Simulation summary

[r2SCAN] Mn2Au5 (space group C2/m), without spin polarization: reflectance (589 nm) = 65.15 %, k at 589 nm = 4.298, k at 193 nm = 1.716
[HISS] LuMn2Sn2 (space group I4/mmm), -4.5% (100) biaxial strain, out-of-plane dimension fixed (remark: not the ground state; doubtful): calculated band gap = 0.0 eV
[HSE06] Pt3Ni2 (space group P-1), without spin polarization: calculated band gap = 0.0 eV
[PET-OMat-S (machine-learned potential)] ordered Hf0.5Ti0.5Te2 (space group P2/m) (remark: doubtful: it includes the strain energy of another functional's geometry): relative total energy (P2/c phase taken as zero) = 1.06 meV per atom
[MACE-MPA-0 (machine-learned potential)] In7P2As2Sb3 (space group R3m) (remark: without LO-TO splitting): highest phonon wavenumber at q = 0 (without LO–TO splitting) = 288 1/cm
[rev-vdW-DF2] Po3Sb2 (space group R-3m): formation energy per atom = 0.0 eV/atom
[r2SCAN] Pb3Hg2S5 (space group C2/m): directionally averaged hole effective mass (harmonic mean) = 0.480 m_0
[r2SCAN] Ba2NiAg3Si2 (space group P3m1), at p = 6 GPa: cell parameter a = 4.298 Å, unit-cell parameter c = 10.93 Å, calculated density = 6.774 g/cm^3, mean distance to the closest neighbouring atom = 2.671 Å, minimum first-shell distance around Ag = 2.547 Å, d_max from Ag to its first coordination shell = 2.753 Å
[PBEsol] CoPd5 (space group Amm2): calculated density = 11.62 g/cm^3, mean distance to the closest neighbouring atom = 2.650 Å, cell parameter a = 4.442 Å, unit cell dimension b = 2.717 Å, unit-cell parameter c = 14.00 Å, average of the 12 shortest interatomic distances from the Pd site = 2.717 Å
[r²SCAN+D3(BJ)] ethylene glycol (C2H6O2): volume = 8 Å3/atom
[HSE06] SrCo2O3 (space group Cmmm), +3.38% shear deformation between [001] and [010] (remark: doubtful): calculated band gap = 1.9 eV
[vdW-DF-cx] Cd2SnGeAs4 (space group Aem2) (remark: doubtful: it includes the strain energy of another functional's geometry): formation energy per atom = 0.0 eV/atom
[r2SCAN] Fe3Co (space group Immm), +4.5% (010) biaxial strain: magnetization M = 2.5 μB/atom; vs lab value: unstrained Fe0.75Co0.25 (alloy, Im-3m): saturation moment per atom = 2.45 μB (magnetization)
[PET-OMat-S (machine-learned potential)] Ta3Pd (space group Cmmm) (remark: without LO-TO splitting): highest phonon wavenumber at q = 0 (without LO–TO splitting) = 173 1/cm
[PBEsol] B2SbAs (space group Cm), ordering with Cm symmetry, 56% of pairs unlike: relative energy vs. the Cm ordering with 44% heteroatomic pairs = -10.12 meV per atom
[r2SCAN] HfRuGe (space group P-6m2), on the lattice of NbRuGe: electronic density of states near the Fermi level (within about 0.2 eV) = 0.645 states/eV per atom, mean magnitude of the group velocity on the Fermi surface = 4.768 10⁵ m/s, GH = 68.53 GPa, Hill-averaged Young's modulus = 188.2 GPa, second-order elastic constant C11 = 397.1 GPa, second-order elastic constant C12 = 245.0 GPa